DFT results

With HSE, we obtain for Y4Ga2O9 (yttrium gallium oxide) (No. 14) a volume per atom of 14.0 A^3/atom.
Calculations on Ta24W7Cu intermetallic (No. 225) with r²SCAN yield a volume per atom of 17.3 A^3/atom.
With r²SCAN, we obtain for AsSTb (No. 62) a volume per atom of 20.9 A^3/atom.
With r2SCANh, we obtain for AgSbSe3 (C2/m) a volume per atom of 27.4 A^3/atom.
Calculations on thallium zinc phosphate (TlZnPO4) (No. 4) with r²SCAN yield a volume per atom of 15.0 A^3/atom.
With r²SCAN, we obtain for Zr4FeCo intermetallic (No. 97) a volume per atom of 18.7 A^3/atom.
With r2SCAN+rVV10, we obtain for X2-Sc2SiO5 (C2/c) a volume per atom of 11.6 A^3/atom.
Calculations on La2InO2 (Cmcm) (no spin) with r²SCAN yield a volume per atom of 24.7 A^3/atom.
With r²SCAN, we obtain for GaN4PZn2 (No. 31) a volume per atom of 10.6 A^3/atom.
Calculations on zinc silicate phase II with r2SCAN+rVV10 yield a volume per atom of 11.2 A^3/atom. In the lab, Zn2SiO4 (R-3) shows a volume of 12.52 Å³/atom (diffraction).
With r²SCAN, we obtain for strontium peroxide (SrO2) (No. 139) a volume per atom of 13.9 A^3/atom. As measured, it has a volume of 13.76 Å³/atom (diffraction).
With r²SCAN, we obtain for Ba3N8O6P6 (No. 147) a volume per atom of 13.1 A^3/atom. In the lab, Ba3N8O6P6 (P-3) shows a volume of 13.03 Å³/atom (297 K, diffraction).
Calculations on Li2FeAlO4 (C2221) with r2SCAN+U yield a volume per atom of 11.0 A^3/atom.
Calculations on RhGa (Pm-3m) (no spin) with r²SCAN yield a volume per atom of 13.8 A^3/atom.
Calculations on Sr5Al2F16 (Ccce) with r2SCAN+rVV10 yield a volume per atom of 14.0 A^3/atom. When it is measured, the volume is 14.28 Å³/atom (diffraction).
Calculations on TiTa5C6 (titanium tantalum carbide) (No. 12) with r²SCAN yield a volume per atom of 11.0 A^3/atom.
With r2SCAN+U, we obtain for CuMn6(P3O10)(P2O7)2 (P21/m) a volume per atom of 12.1 A^3/atom.
With GGA-PBEsol, we obtain for CaPd2Ag intermetallic (No. 139) a volume per atom of 17.3 A^3/atom.
Calculations on AgCuHgS4Si (No. 7) with r²SCAN yield a volume per atom of 20.7 A^3/atom.
With HSE, we obtain for La2SnO5 (Pnma) a volume per atom of 16.3 A^3/atom.
Calculations on GePbS2 (No. 26) with HSE06+D3 yield a volume per atom of 22.1 A^3/atom.
With r²SCAN, we obtain for LaAg4Zn2 intermetallic (No. 139) a volume per atom of 19.1 A^3/atom.
Calculations on Ca2LaGe4 (Immm) with r²SCAN yield a volume per atom of 24.2 A^3/atom.
With HSE06+D3, we obtain for RuSeS (P213) a volume per atom of 15.5 A^3/atom.